When MnO4Rb2 (Pnma) is calculated with r²SCAN+U, the G is 15 GPa and the Young's modulus is 38 GPa.
When In4La3Mg7 (C2/m) is calculated with r²SCAN+rVV10, the B_0 is 48 GPa.
We ran perturbation theory (r²SCAN) on ottemannite S3Sn2 (temperature: 300, bands: hse06, carriers: electrons, doping: 19) and found that its electronic relative permittivity ε_el provided to AMSET is 8.6.
When NiInCr4Se8 (F-43m) is calculated with r2SCAN, the B_0 is 73 GPa.
When Cd2MgTe3 (Cc) (temperature: 300, mass of: Mg, mass: 112.4) is calculated with Boltzmann equation in r²SCAN, with Mg's mass set to 112.4, the κ_l,avg (300 K, BTE, r2SCAN, mass of one element modified) is 5.13 W/(m K), the largest principal value of the r2SCAN BTE lattice thermal conductivity tensor at 300 K with the mass of one element artificially altered is 5.36 W/(m K), the lattice thermal conductivity along the least conductive direction at 300 K (BTE, r2SCAN, one element's atomic mass modified) is 4.88 W/(m K), the κ_L,max/κ_L,min at 300 K (r²SCAN, BTE, mass of one element modified) is 1.10, the r2SCAN BTE isotope-pure κ_ph at T = 300 K, averaged over directions, with one element assigned a different mass is 5.20 W/(m K) and the mean relative phonon linewidth at 300 K (BTE, r2SCAN, one element's mass changed) is 2.00 %.
We ran r2SCAN on bazirite (BaO9Si3Zr) (remark: without LO-TO splitting) and found that its highest-frequency Γ mode without LO–TO splitting is 1120 cm^-1.
We ran r²SCANh on wurtzite AlN and found that its atomic volume is 10.3 Å³/atom. Experiment gives it a volume of 10.43 Å³/atom (diffraction).
When trigonal FeGa2S4 is calculated with r²SCAN+rVV10, the enthalpy of formation is -0.72 eV per atom.